{"compound": "WZ aluminium arsenide", "method": "MS2", "calculated smallest valence-to-conduction band gap at the same k-point [eV]": 2.303, "observed": "AlAs (F-43m): smallest direct gap 3.02 eV (300 K)"}
{"compound": "Al2SSe2", "space_group": "P3m1", "system": "at 3 GPa", "method": "revPBE+D3(BJ)", "calculated smallest valence-to-conduction band gap at the same k-point [eV]": 1.303}
{"compound": "trigonal Bi4 Ge1 Te7", "space_group": "#164", "method": "optB88-vdW", "calculated smallest valence-to-conduction band gap at the same k-point [eV]": 0.439, "observed": "band gap 0.22 eV (0 K)"}
{"compound": "orthorhombic Cd6 S1 Se1 Te4", "space_group": "#21", "method": "DFT (PBE)", "calculated smallest valence-to-conduction band gap at the same k-point [eV]": 0.473}
{"compound": "rutile GeO2", "space_group": "P42/mnm", "system": "+4.5% shear strain between [100] and [001]", "method": "HSE06@PBE", "calculated smallest valence-to-conduction band gap at the same k-point [eV]": 2.950, "observed": "unstrained GeO2 (rutile, P42/mnm): band gap 4.68 eV (10 K, optical absorption)"}
{"compound": "monoclinic hafnium zirconate (HfZrO₄)", "space_group": "#11", "system": "[100] axis strained uniaxially by +1%", "method": "SCAN", "calculated smallest valence-to-conduction band gap at the same k-point [eV]": 4.910}
{"compound": "wurtzite CdSe", "space_group": "P63mc", "method": "B3LYP", "calculated smallest valence-to-conduction band gap at the same k-point [eV]": 1.637, "observed": "band gap 1.7 eV (hexagonal)"}
{"compound": "orthorhombic strontium lead titanium oxide (SrPbTi₂O₆)", "space_group": "#38", "method": "DFT (PBE)", "calculated smallest valence-to-conduction band gap at the same k-point [eV]": 1.695}
{"compound": "Y2O2Te", "space_group": "I4/mmm", "method": "DFT (PBE)", "calculated smallest valence-to-conduction band gap at the same k-point [eV]": 2.211}
{"compound": "Bi2 Ge1 Se1 Te3", "system": "two-dimensional crystal", "method": "hybrid DFT (HSE06)", "calculated smallest valence-to-conduction band gap at the same k-point [eV]": 0.732}
{"compound": "trigonal indium gallium phosphide (In₂GaP₃)", "space_group": "#156", "system": "[0001] axis strained uniaxially by +1.5%", "method": "HSE06@PBE", "calculated smallest valence-to-conduction band gap at the same k-point [eV]": 1.264}
{"compound": "trigonal elemental selenium", "space_group": "#154", "system": "strained +2.25% in shear between [11̄00] and [0001]", "method": "DFT (LDA)", "calculated smallest valence-to-conduction band gap at the same k-point [eV]": 0.209, "observed": "unstrained Se (P3221): smallest direct gap 1.95 eV (at an unstated temperature)"}
{"compound": "GaIn2N3", "space_group": "P-3m1", "system": "on the lattice of AlIn2N3", "method": "DFT (LDA)", "calculated smallest valence-to-conduction band gap at the same k-point [eV]": 0.660}
{"compound": "orthorhombic O6 Si2 Zr1", "space_group": "#21", "method": "LAK", "calculated smallest valence-to-conduction band gap at the same k-point [eV]": 5.380}
{"compound": "monoclinic Cu1 Ga1 S1 Se1", "space_group": "#9", "system": "-1.2% equibiaxial strain in (100)", "method": "DFT (r2SCAN)", "calculated smallest valence-to-conduction band gap at the same k-point [eV]": 0.721, "observed": "unstrained Cu1 Ga1 S1 Se1 (I-42d): optical gap 1.92 eV (temperature not clearly stated, probably 77 K, absorption)"}
{"compound": "SiGe", "space_group": "P-3m1", "system": "+1.5% biaxial strain in the (0001) plane", "method": "hybrid DFT (HSE06)", "calculated smallest valence-to-conduction band gap at the same k-point [eV]": 0.632}
{"compound": "cubic barium metatitanate", "system": "+1.2% equibiaxial strain in (111)", "method": "GW (G₀W₀@PBEsol)", "calculated smallest valence-to-conduction band gap at the same k-point [eV]": 3.077, "observed": "unstrained BaTiO3 (Pm-3m): band gap 3.41 eV (thermal gap from high-temperature equilibrium conductivity (above 600 C), conductivity minimum vs PO2)"}
{"compound": "rhombohedral yttrium indium aluminum oxide (YInAl₂O₆)", "space_group": "#155", "method": "HSE06@PBE", "calculated smallest valence-to-conduction band gap at the same k-point [eV]": 3.951}
{"compound": "monoclinic Ge1 N4 Si2", "space_group": "#11", "system": "-3% equibiaxial strain in (001)", "method": "GFN1-xTB (tight binding)", "calculated smallest valence-to-conduction band gap at the same k-point [eV]": 3.985}
{"compound": "tetragonal B1 Nb1 O4", "space_group": "#141", "system": "strained +1.5% in shear between [110] and [001]", "method": "rSCAN", "calculated smallest valence-to-conduction band gap at the same k-point [eV]": 2.959}
{"compound": "trigonal caesium antimony iodide (Cs₃Sb₂I₉)", "space_group": "#164", "system": "+0.8% equibiaxial strain in (0001)", "method": "DFT (PBE)", "calculated smallest valence-to-conduction band gap at the same k-point [eV]": 1.559}
{"compound": "trigonal magnesium cadmium zinc oxide (MgCdZnO₃)", "space_group": "#156", "system": "+1.5% axial strain along [11̄00] at fixed cross-section", "method": "DFT (PBE)", "calculated smallest valence-to-conduction band gap at the same k-point [eV]": 0.949}
{"compound": "trigonal dialuminum triselenide (Al₂Se₃)", "space_group": "#164", "method": "LAK", "calculated smallest valence-to-conduction band gap at the same k-point [eV]": 1.596, "observed": "Al2Se3 (defect wurtzite, P63mc): band gap 3.1 eV (300 K)"}
{"compound": "cubic caesium lead bromide", "space_group": "#221", "system": "under an applied pressure of 1.5 GPa", "method": "HSE06+D3(BJ)", "calculated smallest valence-to-conduction band gap at the same k-point [eV]": 1.763}